Computed values

DFT (LDA) predicts that a 2D sheet of MoSeTe (Pm, No. 6) (1 layer) (remark: doubtful) has an E_vac − E_F of 5.0 eV. HSE06@PBE gives a 2D sheet of Sn3SSe5 (Cm, No. 8) (2 layers) a calculated E_g (direct) of 1.366 eV. Experimentally, bulk Sn3SSe5 (alloy, P-3m1) has an optical gap of 1.41 eV (300 K, piezoreflectance). DFT (PBE) gives V substituting for W (next to 3 S and 3 Te) in W2S3Te (R3m) (1 in 8) (remark: doubtful) a total spin moment per cell of 0.121 μ_B and a maximum site-projected spin moment of 0.086 μ_B. DFT (r2SCAN) gives a (11-20)-oriented surface of Al4GaAs3Sb2 (R3m, No. 160) (8.3 Å film) a surface energy σ of 0.7 J/m2. DFT (PBEsol) predicts that MoAl7 (Pm-3, No. 200) has a density of electronic states g(E) within roughly 0.4 eV on either side of the Fermi level of 0.304 states/eV per atom. DFT (LDA) predicts that a neutral C-on-N antisite defect in TaHfCN (R3m, No. 160) (28-atom cell) has a density of electronic states g(E) within roughly 0.4 eV on either side of the Fermi level of 0.270 states/eV per atom. MACE-MPA-0 (machine-learned potential) predicts that a neutral C vacancy (next to 4 Hf and 2 Ti) in Hf3Ti3C2N4 (Cm) (36-atom cell, from the pure elements) has an energy of formation of 1.9 eV. rev-vdW-DF2 predicts that a (010)-oriented surface of ordered Ge0.25Si0.75 (Imm2, No. 44) (6.4 Å film, hydrogen-capped) has a surface energy γ relative to the bulk crystal and gas-phase H2 of 0.335 J/m2. PET-OMat-S (machine-learned potential) gives NaAuTe (P63/mmc) an average volume per atom of 28 A^3/atom. When it is measured, the volume is 25.54 Å³/atom (diffraction). PET-OMAD-S (machine-learned potential) predicts that Nb2NaKO6 (P4/mmm, No. 123) has an average volume per atom of 12 A^3/atom. PET-MAD-S 1.6 (machine-learned potential) gives InBAs2 (R3m, No. 160) an average volume per atom of 20 A^3/atom. DFT (PBE) predicts that a (10-10)-oriented slab of InN (about 12 Å thick, with Al for the outermost In) has an electron affinity of 4.7 eV. PBE+D4 predicts that a neutral Al-on-Ga antisite in GaAlNAs (P3m1) (36-atom cell) (remark: doubtful) has a density of electronic states g(E) within roughly 0.4 eV on either side of the Fermi level of 0.122 states/eV per atom. DFT (PBEsol) gives W6Ta (C2/m, No. 12) a heat of formation of -0.1 eV/atom. PBE+D3(BJ) predicts that Mg substituting for Bi in Bi2Sb2SeTe5 (P-1, No. 2) (1 in 6) (remark: doubtful) has an energy of substitution of -0.9 eV. DFT (LDA) gives Al substituting for Si (site 1 of 3) in 6H-SiC (1 in 24) (remark: doubtful: it includes the strain energy of another functional's geometry) an energy of substitution of 1.8 eV.